Computed values

[DFT (LDA)] CuCd2GeO4 [Cm, monoclinic] (remark: doubtful: it includes the strain energy of another functional's geometry): ΔEf = -1.0 eV per atom
[DFT-PBE] RhGe [P63/mmc, hexagonal]: ΔEf = -0.5 eV per atom; vs experiment: RhGe (Pnma): formation enthalpy = -113.8 kJ/mol (direct synthesis calorimetry)
[rev-vdW-DF2] ZrBeCTe [R3m, rhombohedral]: ΔEf = 0.2 eV per atom
[DFT (LDA)] ordered K0.5Li0.5O [P63/mmc, hexagonal] (remark: doubtful: it includes the strain energy of another functional's geometry): ΔEf = -1.3 eV per atom
[DFT-PBE] GeSn5C2 [R3m]: ΔEf = 0.6 eV per atom
[DFT-r2SCAN] Al2FeB6 [R-3m, rhombohedral] (remark: doubtful: it includes the strain energy of another functional's geometry): ΔEf = -0.1 eV per atom
[DFT-PBEsol] ZrY2O5 [C2/c, monoclinic]: ΔEf = -3.6 eV per atom
[DFT-PBEsol] Al2ScF9 [P4/mmm, tetragonal]: ΔEf = -3.7 eV per atom
[PW91] GeZrO3 [Amm2, orthorhombic] (remark: doubtful: it includes the strain energy of another functional's geometry): ΔEf = -2.4 eV per atom
[AM05] NbMoWTiO8 [Pm]: ΔEf = -2.3 eV per atom
[DFT (LDA)] TaAs [I41md, tetragonal]: ΔEf = -0.6 eV per atom
[DFT (LDA)] Ga10Co2ScY [Pmmm, orthorhombic]: ΔEf = -0.5 eV per atom
[DFT-PBEsol] LaLi2 [Fd-3m, cubic]: ΔEf = 0.1 eV per atom
[PET-OMAD-S (machine-learned potential)] ordered Ta0.5Nb0.5P [Cm, monoclinic]: ΔEf = -1.1 eV per atom
[DFT-PBEsol] orthorhombic NbKO3: ΔEf = -2.6 eV per atom; vs experiment: formation enthalpy = -1336 kJ/mol (orthorhombic perovskite, powder, 298 K, oxide melt solution calorimetry with thermochemical cycle)
[PBEsol+D3(BJ)] GaCuSeTe [I4mm, tetragonal] (remark: doubtful: it includes the strain energy of another functional's geometry): ΔEf = -0.1 eV per atom
[DFT-r2SCAN] ordered LaPd2Ga1.5Al1.5 [P6/mmm, hexagonal] (remark: doubtful: it includes the strain energy of another functional's geometry): ΔEf = -0.9 eV per atom
[MACE-MPA-0 (machine-learned potential)] Al2TiYO6 [R3, rhombohedral]: ΔEf = -3.2 eV per atom
[DFT-PBE] TaHfN2 [P-6m2, hexagonal]: ΔEf = -1.4 eV per atom
[r2SCAN+D3(BJ)] NbCs3O8 [I-42m, tetragonal] (remark: doubtful: it includes the strain energy of another functional's geometry): ΔEf = -1.6 eV per atom
[DFT-PBE] LaBiFe2O6 [P4/mmm] (remark: doubtful: it includes the strain energy of another functional's geometry): ΔEf = -1.6 eV per atom
[DFT-PBEsol] AlB2Sb2P [P3m1, trigonal]: ΔEf = 0.2 eV per atom
[PBE+D3(BJ)] ordered GaSe0.5S0.5 [P-6m2, hexagonal]: ΔEf = -0.6 eV per atom
[PET-OMat-S (machine-learned potential)] Cu3PTe4 [I-42m, tetragonal]: ΔEf = 0.0 eV per atom